[r²SCAN+U] CsRbNi2F6 (Fm-3m, #225): volume = 14.2 Å³ per atom
[r²SCAN+U] NiFeO3 (R-3, #148): volume = 9.7 Å³ per atom
[r²SCAN+U] FeAsO4 (C2221, #20): magnetic moment = 0.00 μB per atom
[r²SCAN] KAuTe2 (P4/mbm, #127): electronic permittivity by r2SCAN = 9.52
[r²SCAN] Ba3CoH5 (I4/mcm, #140): magnetic moment = 0.00 μB per atom
[HSE] BaCdAsF (P4/nmm, #129): magnetic moment = 0.00 μB per atom
[r²SCAN] Mn2FeGe (I4/mmm): formation energy = -0.08 eV per atom
[r²SCAN] Ti2Ni3 (I4/mmm): magnetic moment = 0.00 μB per atom
[HSE] Li2BeO2 (Amm2): calculated least direct gap = 4.50 eV
[r²SCAN] Zn2AuGaO4 (P3m1): magnetic moment = 0.00 μB per atom
[r²SCAN+U] RaCrO3 (P63/mmc): volume = 14.5 Å³ per atom
[r²SCAN] LuAu (Cmcm): magnetic moment = 0.00 μB per atom
[HSEsol] Cd4Br3Cl5 (P-3m1): calculated least direct gap = 4.40 eV, density = 4.23 g/cm³, energy above competing phases = 2 meV/atom
[r²SCANh] CdGa2GeN4 (Pmn21, #31): calculated least direct gap = 2.54 eV, density = 6.52 g/cm³, energy above competing phases = 21 meV/atom
[HSE] KNi2AlO6 (P-31m, #162): calculated least direct gap = 3.47 eV
[an optimally tuned hybrid (PBE-based, with a spin-orbit correction)] TlHg2ScF6 (Pmmm, #47): calculated excess of the least direct gap over the band gap, by the optimally tuned hybrid = 0.56 eV
[r²SCAN] CmTaO4 (C2/c, #15): density = 10.39 g/cm³, energy above competing phases = -54 meV/atom, cohesive energy = 7.27 eV/atom
[r²SCAN] Zr2Co3Sn2 (P-4m2) (remark: the magnetic order is undecided): magnetic moment = 0.00 μB per atom
[r²SCAN] BaReO3 (Pm-3m, #221): formation energy = -2.31 eV per atom
[r²SCAN] ZnFeO3 (P-1, #2): largest atomic moment = 2.96 μB, magnetisation = 0.00 T, lead of parallel spins over the best other order = -97 meV per magnetic atom
[GGA-PBE] BaAu2S2 (I41/amd, #141): volume = 27.8 Å³ per atom; vs experimental value: volume = 26.10 Å³/atom (293 K, diffraction)
[r²SCAN] MnRhP (P-62m, #189): formation energy = -0.74 eV per atom
[GGA-PBE] CuAlF6 (R32, #155): largest atomic moment = 0.99 μB, magnetisation = 0.00 T, lead of parallel spins over the best other order = -117 meV per magnetic atom
[GGA-PBE] Ca2Pb (Fm-3m, #225): formation energy = -0.52 eV per atom; vs experimental value: Ca2Pb (Pnma): formation enthalpy = -51.5 kcal/mol (298 K)